First-principles data

crystal & symmetry & case & method & remark & result & experiment \\
\hline
As$_{2}$O$_{3}$ & Fdd2 & - & r2SCAN+D4 & - & E$_{form}$ -1.3 eV per atom & As4O6 (monoclinic, P21/c): formation enthalpy = -1309.6 kJ/mol (298 K) \\
BiAs3Te6 & R-3m & - & r2SCAN+rVV10 & - & E$_{form}$ 0.0 eV per atom & - \\
molybdenum nickel silicide (Mo$_{4}$Ni$_{5}$Si$_{3}$) & P2/m & - & r2SCAN meta-GGA & - & total magnetic moment per atom 0.0 μ_B/atom & - \\
aragonite-type BaCO$_{3}$ & - & - & PBE0 & - & calculated E$_{g}$ 7.1 eV & - \\
potassium silver sulfide (KAgS) & Fddd & - & HSE06 hybrid DFT & - & calculated E$_{g}$ 2.9 eV & - \\
TaI$_{3}$Br$_{2}$ & P$\bar{1}$ & - & r2SCAN+rVV10 & - & E$_{form}$ -0.7 eV per atom & - \\
thorium silver phosphide (ThAg$_{2}$P$_{2}$) & P$\bar{3}$m1 & - & HSE06 hybrid DFT & - & calculated E$_{g}$ 1.4 eV & - \\
barium lanthanum rhenium oxide (Ba$_{2}$LaReO$_{6}$) & P$\bar{1}$ & - & r2SCAN meta-GGA & - & volume per atom 16 A^3/atom & - \\
elpasolite Cs$_{2}$NaYBr$_{6}$ & Fm$\bar{3}$m & - & r2SCAN+rVV10 & - & ρ 4.04 g/cm³; formation energy with respect to competing phases -11 meV/atom; cohesive energy per atom 3.70 eV per atom & Cs2NaYBr6 (Fm-3m): density = 3.9 g/cm³ (Ce-doped) \\
cesium rubidium gadolinium selenide (Cs$_{4}$RbGdSe$_{4}$) & Pmmn & - & DFT (PBE) & - & ρ 3.61 g/cm³; formation energy with respect to competing phases 35 meV/atom; cohesive energy per atom 3.09 eV per atom & - \\
tetragonal TlInSe2 & I4/mcm & - & DFT (PBEsol) & - & total magnetic moment per atom 0.0 μ_B/atom & - \\
K3TiS4 & P-421c & - & HSE06 hybrid DFT & - & calculated E$_{g}$ 0.0 eV & - \\
ScHSe & P$\bar{6}$m2 & - & HSE06 hybrid DFT & - & calculated E$_{g}$ 1.5 eV & - \\
NaAlSiO$_{4}$ & P$\bar{3}$ & - & r2SCAN+U & - & calculated E$_{g}$ (direct) 5.43 eV & - \\
LiEuCl3 & Cmcm & - & r2SCAN meta-GGA & the magnetic order is undecided & maximum local magnetic moment 6.88 μB; magnetization 0.74 T; energetic preference for ferromagnetism over the lowest-lying alternative ordering 0.0 meV per magnetic atom & - \\
potassium cobalt sulfide (KCoS$_{2}$) & C2/c & - & r2SCAN meta-GGA & - & ρ 2.80 g/cm³; cohesive energy per atom 3.69 eV per atom; DOS at the Fermi level 0.274 per eV per atom & - \\
rhombohedral perovskite LaCuO$_{3}$ & - & - & r2SCAN meta-GGA & - & modulus of elasticity in shear 69 GPa; modulus of elasticity in tension 184 GPa & - \\
Fe-Co-Al compound Fe$_{3}$CoAl$_{2}$ & P$\bar{3}$m1 & - & r2SCAN meta-GGA & - & E$_{form}$ -0.2 eV per atom & - \\
Cs-Ag compound CsAg & Fm$\bar{3}$m & - & DFT (PBE) & - & volume per atom 58 A^3/atom & - \\
lanthanum rhodium nitride (LaRhN) & P4$_{2}$/mmc & - & r2SCAN meta-GGA & - & E$_{form}$ -1.0 eV per atom & - \\
beta-FeSe & P4/nmm & - & r2SCAN linear response, Monte Carlo & - & AFM transition temperature T_N from linear-response J$_{ij}$ 243 K & - \\
lithium zinc indium selenide (LiZn$_{2}$InSe$_{4}$) & Pc & - & G0W0 with the Wannier-Mott model (from r2SCAN) & - & energy of the lowest-lying direct excitonic state at the G₀W₀+BSE level 2.69 eV & - \\
K2Si2S5 & R3 & - & r2SCAN+rVV10 & - & E$_{form}$ -1.1 eV per atom & - \\
V$_{2}$SiO$_{4}$ & Fd$\bar{3}$m & gap: HSE06, wavelength: 589, thickness: 500 & r2SCAN+U with independent particles and HSE06's gap & - & difference in optical absorption threshold between polarizations 0.35 eV; linear absorption coefficient at a wavelength of 589 nm 0.00 per μm; theoretical maximum solar cell efficiency for a film 500 nm thick 3.2 %; electronic contribution to the relative permittivity at the independent-particle level 4.21; ν$_{d}$ 16.8 & - \\
europium germanide (EuGe) & Cmcm & - & r2SCAN+rVV10 & - & volume per atom 26 A^3/atom & - \\
potassium nickel fluoride (KNiF$_{4}$) & P$\bar{6}$2m & - & r2SCAN+U & - & calculated E$_{g}$ 1.0 eV & - \\
HgS$_{2}$O$_{7}$ & P2$_{1}$/c & - & r2SCAN meta-GGA & - & E$_{form}$ -1.2 eV per atom & - \\
potassium lanthanum palladium oxide (KLaPdO$_{3}$) & C2/m & - & r2SCAN meta-GGA & - & ρ 5.74 g/cm³; formation energy with respect to competing phases -15 meV/atom; cohesive energy per atom 5.08 eV per atom & - \\
MgMn2TiO6 & R3 & - & r2SCAN+U & - & calculated E$_{g}$ (direct) 1.06 eV & - \\
Cu$_{3}$PS$_{4}$ & P$\bar{4}$3m & - & r2SCANh & - & volume per atom 17 A^3/atom & Cu3PS4 (Pmn21): volume = 17.52 Å³/atom (diffraction) \\
BaLa2Be3Si3 & P-6m2 & - & r2SCAN+rVV10 & - & ρ 4.51 g/cm³; formation energy with respect to competing phases 71 meV/atom; cohesive energy per atom 4.59 eV per atom; DOS at the Fermi level 0.35 per eV per atom & - \\
cesium potassium chromium fluoride (Cs$_{2}$KCrF$_{5}$) & I4/mmm & - & r2SCAN+U+rVV10 & - & ρ 4.22 g/cm³; formation energy with respect to competing phases 83 meV/atom & - \\